formula & space group & system & measured & method & remark & mean atomic volume [Å3/atom] \\
\hline
RhPd$_8$ & I4/mmm & +1.5% equibiaxial strain in (001) & - & r2SCAN meta-GGA & - & 15.0 \\
BiSbSe$_3$ & Cc & - & - & MACE-MPA-0 (machine-learned potential) & doubtful: it relaxed to a cell whose proportions differ from the given one's by over 8% & 31.2 \\
C$_5$N$_4$ & R3c & - & - & rev-vdW-DF2 & - & 14.0 \\
PdCu$_4$ & Immm & - & PdCu4 (P42/m): volume = 12.44 Å³/atom (diffraction) & PET-OMAD-S (machine-learned potential) & - & 12.0 \\
Sc6HfZr & Pmm2 & - & - & DFT (PBEsol) & - & 22.9 \\
Ti$_2$CdCl$_4$ & C2/m & - & - & DFT (PBEsol) & - & 23.9 \\
Co$_2$PtPd & Pmmm & - & - & PET-OMat-S (machine-learned potential) & - & 13.4 \\
Y$_2$HfZrZn$_{12}$ & P$\bar{6}$m2 & - & - & DFT (PBEsol) & - & 16.5 \\
Nd2FeIrO6 & P4/mmm & - & - & DFT (PBEsol) & - & 11.7 \\
Nb$_7$Mo & P4/mmm & -0.75% equibiaxial strain in (110) & - & HSE06 hybrid DFT & - & 17.4 \\
Ga8As3Sb5 & P3m1 & - & - & DFT (PBEsol) & - & 26.3 \\
CaC$_2$ & I4/mmm & -3.6% equibiaxial strain in (110) & unstrained CaC2 (P-1): volume = 16.32 Å³/atom (diffraction) & DFT (PBEsol) & - & 14.6 \\
Ti4AuAl3 & P4/mmm & - & - & r2SCAN meta-GGA & - & 16.2 \\
Mn$_2$Ga$_5$ & P4/mbm & P = 12 GPa & Mn2Ga5 (P4/mbm) at ambient pressure: volume = 15.19 Å³/atom (293 K, diffraction) & PET-OMat-S (machine-learned potential) & - & 13.5 \\
Si3Nb2C2N3 & R3m & at 16 GPa & - & r2SCAN meta-GGA & - & 8.6 \\
NiAg$_2$Cu$_2$Al$_5$ & Cm & - & - & r2SCAN meta-GGA & - & 14.9 \\
Ge$_3$S$_4$Te$_2$ & C2/m & - & - & HSE06+D3(BJ) & - & 22.6 \\
MnTi$_2$S$_4$ & C2/m & P = 2 GPa & - & DFT (PBEsol) & - & 15.2 \\
Ta5WRu6 & Immm & - & - & HSEsol & - & 15.2 \\
PtIr3Ge2 & P-6m2 & - & - & BEEF-vdW & - & 15.1 \\
MnFeSn$_2$ & P4/mmm & - & - & DFT (PBEsol) & not the ground state & 15.8 \\
RuO$_4$ & C2/c & P = 1.5 GPa & - & rev-vdW-DF2 & - & 14.0 \\
LuLi4 & I4/m & - & - & DFT (PBEsol) & - & 21.0 \\
CdMoF$_6$ & R$\bar{3}$ & - & - & r2SCAN meta-GGA & - & 14.7 \\
YHf$_4$Mn$_5$ & P4/mmm & - & - & DFT (PBEsol) & - & 16.1 \\
Ti$_2$SnSe$_6$ & P$\bar{3}$1m & P = 1 GPa & - & rev-vdW-DF2 & - & 22.6 \\
tetragonal GdNbO$_4$ & - & -1.2% equibiaxial strain in (001) & - & DFT (PBEsol) & - & 12.3 \\
AlAg & Pmma & - & AlAg (R-3m): volume = 17.18 Å³/atom (diffraction) & r2SCAN meta-GGA & - & 16.3 \\
WSe$_2$ & P$\bar{6}$m2 & - & WSe2 (P63/mmc): volume = 20.15 Å³/atom (diffraction) & HSE06+D3 & - & 20.8 \\
Cr$_4$NiGaC$_2$ & P$\bar{6}$m2 & under uniaxial strain of +1.5% in the [11$\bar{2}$0] direction & - & DFT (PBEsol) & - & 10.5 \\
InGe2 & I4/mmm & - & - & DFT (PBEsol) & - & 21.0 \\
InMnGaCl6 & P312 & spins ferromagnetic & - & DFT (PBEsol) & - & 26.5 \\